Simulation summary

With DFT (r2SCAN), we obtain for the (100) surface of CoPdSi2 [P21] (9.3 Å film) a theoretical band gap of 0.00 eV.
With hybrid DFT (HSE06), we obtain for a (110) film of Ba2YNbO6 (about 9 Å thick, with Se for the outermost O) a theoretical band gap of 0.00 eV.
With HSE06@PBE, we obtain for In2PAs [Cm] a theoretical band gap of 0.80 eV.
With HSE06@PBE, we obtain for CdZn<sub>2</sub>SSe<sub>2</sub> [Cm, monoclinic] a theoretical band gap of 1.85 eV.
With DFT-PBE, we obtain for a (010)-oriented ordered Ge<sub>0.5</sub>Si<sub>0.5</sub>O<sub>2</sub> surface [Cmmm, orthorhombic] (slab thickness = 12.3 Å) a theoretical band gap of 2.38 eV.
Calculations on SrCu<sub>2</sub>O<sub>3</sub> [Pmmn, orthorhombic] with AM05 yield a theoretical band gap of 0.00 eV.
Calculations on ordered YSc<sub>1.5</sub>Al<sub>0.5</sub>N<sub>3</sub> [C2/m, monoclinic] with rVV10 yield a theoretical band gap of 0.26 eV.
Calculations on Ti3Cu2Al [Pmmn] with DFT (LDA) yield a theoretical band gap of 0.00 eV.
With hybrid DFT (HSE06), we obtain for a (001)-oriented rutile-type MgH<sub>2</sub> surface (slab thickness = 9.0 Å) a theoretical band gap of 4.51 eV.
With hybrid DFT (HSE06), we obtain for a (11-20)-oriented Pb<sub>3</sub>CdS<sub>4</sub> surface [R-3m, rhombohedral] (slab thickness = 8.2 Å) a theoretical band gap of 2.20 eV.
Calculations on a (111) film of NbIr3 (about 9 Å thick, with Rh for the outermost Ir) with DFT-PBEsol yield a theoretical band gap of 0.00 eV.
Calculations on the (010) surface of AuCu3Sn4 [C2/m] (10.7 Å film) with DFT-PBE yield a theoretical band gap of 0.00 eV.
In experiments on MgSnN2 (alloy, Fm-3m), the band gap is 2.3 eV. Calculations on MgSnN<sub>2</sub> [P3m1, trigonal] with hybrid DFT (HSE06) yield a theoretical band gap of 0.60 eV.
With PBE+D3(BJ), we obtain for ordered InP<sub>0.25</sub>As<sub>0.5</sub>Sb<sub>0.25</sub> [Pmm2, orthorhombic] a theoretical band gap of 0.00 eV.
With HSE06@PBE, we obtain for GaBP<sub>2</sub> [R3m, rhombohedral] a theoretical band gap of 1.19 eV.
With HSE06@PBE, we obtain for a (110)-oriented HP3-SiS<sub>2</sub> surface (slab thickness = 6.0 Å) a theoretical band gap of 3.34 eV.